Simulation summary

When Cd4Te3Se (P-43m) (+1.6% biaxial strain in the (001) plane, other dimensions held) is calculated with DFT-PBEsol, the hole mass (harmonic mean over directions) is 0.128 m_e, the energy relative to the unstrained cell is 4.290 meV/atom and the mean in-plane stress, positive in tension is 1.412 GPa.
We ran DFT-PBEsol on Zr2WAl2 (P4/mbm) and found that its volume is 18.1 Å³/atom.
We ran TM on Au8InSn2 (C2/m) and found that its density of states within about 0.4 eV of the Fermi level is 0.330 states/eV per atom.
We ran SevenNet-l3i5+D3(BJ) (machine-learned potential) on C20H14N2O8 (P-1) (under 8 GPa pressure) and found that its volume is 7.3 Å³/atom. Measurements on C20H14N2O8 (P-1) at ambient pressure find a volume of 9.84 Å³/atom (296 K, diffraction).
We ran DFT-PBEsol on AuLi2 (Immm) and found that its transverse speed of sound in a polycrystal is 1.557 km/s and its elastic Debye temperature is 211.7 K.
We ran DFT-HSE06 on Ca6Fe2O (Fm-3m) and found that its net moment is 0.56 μB/atom.
When Sr2TeSe (P4/mmm) is calculated with DFT-HSE06, the theoretical smallest direct gap is 1.532 eV.
We ran vdW-DF-cx on FeIr6Al (P4/mmm) (spin-parallel state) (remark: doubtful) and found that its net moment is 0.30 μB/atom.
We ran PBE0 on BiNS2F6 (Cmmm) and found that its theoretical band gap is 3.73 eV.
When SrMnO3 (R-3c) is calculated with AM05 (remark: not the ground state), the theoretical band gap is 0.00 eV. Experiment gives SrMnO3 (4H hexagonal perovskite, P63/mmc) a band gap of 2.5 eV (film, UV-Vis transmission).
We ran HISS+SOC on Li2HfF6 (P-31m) (under 6 GPa pressure) and found that its theoretical smallest direct gap is 11.27 eV.
When CoNi3Si8 (Cmmm) (+2.25% biaxial strain in the (010) plane) is calculated with DFT-PBEsol, the density of states within about 0.4 eV of the Fermi level is 0.211 states/eV per atom, the energy relative to the unstrained cell is 7.472 meV/atom and the mean in-plane stress, positive in tension is 4.083 GPa.
We ran PBEsol+D3(BJ) on ordered Mg0.5Zn0.5Se (P-6m2) and found that its energy of formation is -0.77 eV/atom.
We ran PET-OMat-S (machine-learned potential) on TiCo3B2 (P6/mmm) and found that its energy of formation is -0.48 eV/atom.
When HfTiAl (P63/mmc) is calculated with DFT-r2SCAN, the volume is 18.2 Å³/atom.
We ran LAK on AuRhO2 (P63/mmc) and found that its hole mass (harmonic mean over directions) is 4.208 m_e.
When half-Heusler TiPtGe (uniaxially strained by +1.5% along [110], zero transverse strain) is calculated with rSCAN, the theoretical band gap is 1.00 eV.
We ran DFT (LDA) on InAl3BAs5 (R3m) and found that its energy of formation is -0.15 eV/atom.
We ran DFT-HSE06 on Ca2Ti2SnO8 (C2/m) (-3% uniaxial strain along [001]) and found that its theoretical band gap is 4.81 eV.
When Pd3Co2In2 (C2/m) (-1.5% (100) biaxial strain) is calculated with MVS, the spin polarisation near the Fermi level is -57.24 % and the largest spin moment on one atom is 1.907 μB.
We ran PET-MAD-S 1.6 (machine-learned potential) on cubic TiAl3 (-2% uniaxial deformation along [110]) and found that its energy relative to the unstrained cell is 3.244 meV/atom and its uniaxial stress, positive in tension is -3.601 GPa.
When Cu3GaTe4 (I-42m) is calculated with DFT-PBEsol, the energy of formation is -0.12 eV/atom.
When CoPt5Zn4 (P4/mmm) ((001) plane strained biaxially by +1%, remaining dimensions unchanged) is calculated with DFT-r2SCAN, the mean distance to the nearest neighbour is 2.672 Å, the shortest distance from Pt to its first shell of neighbours is 2.654 Å and the longest distance from Pt to its first shell of neighbours is 2.847 Å.
We ran DFT-PBEsol on AgSbO2 (R-3m) (remark: without LO-TO splitting) and found that its top optical phonon is 462 cm-1.